Computed values

With hybrid DFT (HSE06), we obtain for Pb2CdSnTe4 (110) [P4mm] (9.5 Å film) an IP of 4.4 eV.
With DFT (r2SCAN), we obtain for MgAg8Sn2 [C2/m] a volume of 19 Å^3/atom.
With DFT (PBEsol), we obtain for Ca2BiF (001) [P4/nmm] (8.8 Å film) an electron affinity χ of 2.5 eV.
Calculations on YNi4Cd [F-43m] with DFT (PBEsol) yield a density of states N(E) averaged over approximately EF ± 0.4 eV of 0.865 states/eV per atom.
Calculations on neutral Au on the Rh site in La2Rh2Au [Cmmm] (25-atom cell) with DFT (r2SCAN) yield a density of states N(E) averaged over approximately EF ± 0.4 eV of 0.614 states/eV per atom.
With HISS, we obtain for MnNiAl2 [P4/mmm] a magnetization M of 0.8 μ_B/atom. In experiments on Ni0.5Mn0.5Al (alloy, Pm-3m), the saturation moment per atom is 0.385 μB (4 K, vibrating sample magnetometry).
Calculations on O substituting for H in cubic K2SiH6 [Fm-3m] (1 in 24) with DFT (r2SCAN) yield a d_avg (doped site to nearest atom) of 1.650 angstrom and a relative change in mean atomic volume of 1.742 %.
With DFT (PBEsol), we obtain for Cl-site Se in a sheet of ZrBrCl (12.5% Se) a M_tot per cell of 1 Bohr magnetons and a max. atomic spin moment ms of 0.228 Bohr magnetons.
With HSE03, we obtain for NaCl-type tin selenide (110) (6.3 Å film) a theoretical bandgap energy of 0.0 eV. When bulk SnSe (orthorhombic distorted rocksalt) is measured, the band gap is 0.9 eV.
With DFT (r2SCAN), we obtain for Ti-site Ir in orthorhombic perovskite barium titanate (25% Ir) a M_tot per cell of 1 Bohr magnetons and a max. atomic spin moment ms of 0.464 Bohr magnetons.
With hybrid DFT (HSE06), we obtain for a (001) film of SrNi2Ga2 (about 9 Å thick (on the ordered crystal's own axes), with Au for the outermost Ni) a theoretical bandgap energy of 0.0 eV.
With hybrid DFT (HSE06), we obtain for a thin film exposing the (001) face of LaPdGe2 (about 9 Å thick, with Lu for the outermost La) a density of states N(E) averaged over approximately EF ± 0.2 eV of 0.375 states/eV per atom.
Calculations on ordered Sc0.6Ga0.4N (010) [Immm] (4.4 Å film) with DFT (PBEsol) yield an IP of 4.1 eV.
Calculations on a thin film exposing the (010) face of Au4CuGa (about 11 Å thick ({001} on the underlying tetragonal axes), with Ag for the outermost Au) with DFT (r2SCAN) (remark: doubtful) yield a density of states N(E) averaged over approximately EF ± 0.2 eV of 0.309 states/eV per atom.
Calculations on a thin film exposing the (001) face of Ca3Ni4In4 (about 8 Å thick (on the ordered crystal's own axes), with Ga for the outermost In) with DFT (PBEsol) yield an avg. NN distance rNN of 2.584 angstrom, a height difference Δz between the highest and lowest atoms of 6.624 angstrom and a separation between a replacement atom and the closest atom in the rest of the thin film of 2.351 angstrom.
With mBEEF, we obtain for Ta3Pt [Pm-3n] (remark: doubtful: the average over energy may be far from the value at the Fermi level itself, and can even change the other way) a density of states N(E) averaged over approximately EF ± 0.4 eV of 0.946 states/eV per atom.